Computed values

crystal; space group; theory; remark; energy of formation [eV per atom]; experiment
PbCdSSe; Pmm2, orthorhombic; PET-OMat-S (machine-learned potential); -; -0.47; -
pyrargyrite (silver orthothioantimonite); -; r2SCAN+D4; doubtful: it includes the strain energy of another functional's geometry; -0.24; formation enthalpy = -141 kJ/mol (at 298 K, by electromotive force measurements)
BaCoPO₅; C2, monoclinic; PBE+U; -; -2.57; -
Y₂HfTiO₇; Cm, monoclinic; PBEsol; -; -3.45; -
BiTaP₂Cl₂; P6̄m2, hexagonal; SCAN; doubtful: it includes the strain energy of another functional's geometry; 0.12; -
LiTaO₃ (lithium metatantalate); Pnma, orthorhombic; SevenNet-0 (machine-learned potential); -; -2.63; LiTaO3 (hexagonal, R3c): formation enthalpy = -1419.2 kJ/mol (298 K)
Cd₃In₂GeO₈; Cm, monoclinic; PBE; -; -1.31; -
Pb₄Sn₂P₂O₁₃; Imm2, orthorhombic; PBE; doubtful: it includes the strain energy of another functional's geometry; -1.41; -